DFT results

compound & space group & system & functional & remark & result & lab value \\
\hline
Fe2LiO6Ru & R3 & - & r2SCAN+rVV10 & - & average volume per atom 10 A^3/atom & - \\
Mo7O43P12 & Amm2 & - & r2SCAN+U & - & E_f -2.3 eV/atom & - \\
La2NpO6 & C2/m & - & r²SCAN & the magnetic order is undecided & magnetic moment per atom 0.1 μB/atom & - \\
Ba3C2N6 & C2/m & - & r2SCANh & - & average volume per atom 20 A^3/atom & - \\
FeGe2S5 & C2221 & - & r²SCAN & - & maximum atomic magnetic moment μ_max 3.16 μ_B; volume magnetization μ_0M 0.00 T; min(E_non-FM) − E_FM -187 meV per magnetic atom & - \\
Bi2EuLi3 & P-3m1 & - & the Hubbard-I limit (on PBEsol, with multiplets scaled to measurement) & - & Hubbard-I f-ion valence 2 & - \\
TmRu3B2 & P6/mmm & compare: mixture & LDA against the same mixture & - & ΔE_LDA vs. competing-phase mixture 43 meV atom⁻¹ & - \\
post-perovskite CaO3Rh & - & double counting: following, kelvin: 600 & PBEsol+DMFT at 600 K, paramagnetic & - & DMFT-calculated electronic gap of the paramagnet 0.0 eV; m*/m_band (DMFT) 1.7; electronic specific heat coefficient γ per formula unit from dynamical mean-field theory 19.9 mJ/(mol K²); largest screened local moment along one axis from paramagnetic DMFT 0.5 μ_B; largest equal-time local moment ⟨m_z²⟩^(1/2) from dynamical mean-field theory (DMFT) 1.39 μ_B & - \\
B6HfTaTi & P6mm & - & r²SCAN & - & E_f -1.0 eV/atom & - \\
I3KMg & R-3 & - & r2SCAN+rVV10 & - & average volume per atom 39 A^3/atom & - \\
IrNa4O5 & P-1 & - & r²SCAN & - & magnetic moment per atom 0.0 μB/atom & - \\
YHfF7 & P21 & - & r²SCAN & - & density 4.81 g/cm^3; decomposition energy ΔE_d (compound minus competing phases) 13 meV atom⁻¹; E_coh 6.09 eV/atom & - \\
alpha-BMo & - & - & GGA-PBE & - & E_f -0.5 eV/atom & formation enthalpy -104 kJ/mol (at 298 K) \\
Ba2BrKO6 & Fm-3m & - & r²SCAN & - & magnetic moment per atom 0.0 μB/atom & - \\
AlCu3S3 & R-3 & - & HSE06 & - & magnetic moment per atom 0.0 μB/atom & - \\
CCl2Cr2 & R-3m & - & r²SCAN & - & density 4.04 g/cm^3; E_coh 4.26 eV/atom & - \\
BLuRh & I41md & - & r²SCAN & - & E_f -0.7 eV/atom & - \\
CaCo4O5 & P21 & - & r2SCAN+U & - & computed VBM–CBM gap 1.6 eV & - \\
Ba2Mn4O11Y2 & Cmmm & - & r2SCAN+U & - & computed minimum direct band gap 1.65 eV & - \\
LuN3W & Pna21 & - & r2SCAN+rVV10 & - & E_f -1.2 eV/atom & - \\
CrF6KV & P63mc & - & r2SCAN+U & - & magnetic moment per atom 0.0 μB/atom & - \\
Cr2MgO4 & P2/m & - & r2SCAN+U & - & E_f -2.5 eV/atom & Cr2MgO4 (Fd-3m): formation enthalpy -426.3 kcal/mol (298 K) \\
NaRhS2 & P63/mmc & - & r2SCAN+rVV10 & - & density 4.45 g/cm^3; decomposition energy ΔE_d (compound minus competing phases) 23 meV atom⁻¹; E_coh 4.19 eV/atom & - \\
B2MgNi3 & P6222 & - & GGA-PBEsol & - & density 6.29 g/cm^3; DOS at E_F 0.24 per eV per atom & - \\
Al4GdLu & F-43m & - & r²SCAN & - & E_f -0.5 eV/atom & - \\
Ag2Ba2CoO2Se2 & I4/mmm & - & r²SCAN & - & average volume per atom 20 A^3/atom & volume 19.85 Å³/atom (298 K, diffraction) \\
KNaGa2H6 & P-31c & - & r²SCAN & - & E_f -0.2 eV/atom & - \\
Mg7Sn2Te3 & R3m & - & r²SCAN & - & E_f -0.6 eV/atom & - \\
AgCoF5 & P4/m & - & r2SCAN+U & - & magnetic moment per atom 0.0 μB/atom & - \\
Eu2I2O & P-3m1 & - & r2SCAN+rVV10 & - & density 6.62 g/cm^3; decomposition energy ΔE_d (compound minus competing phases) 245 meV atom⁻¹; E_coh 4.25 eV/atom; DOS at E_F 0.23 per eV per atom & - \\
KTe & P-62m & - & GGA-PBE & - & computed VBM–CBM gap 0.2 eV & - \\
Cr6SiZn & Pm-3 & - & r²SCAN & - & average volume per atom 13 A^3/atom & - \\